How well do first-principles methods describe (N3S4)(NO3) (P21/c)?

Volume. Calculations give 16.03 Å³/atom with rev-vdW-DF2, 16.07 Å³/atom with HSE06+D3 and 15.55 Å³/atom with r2SCAN+rVV10. Experiment gives 16.30 Å³/atom (diffraction).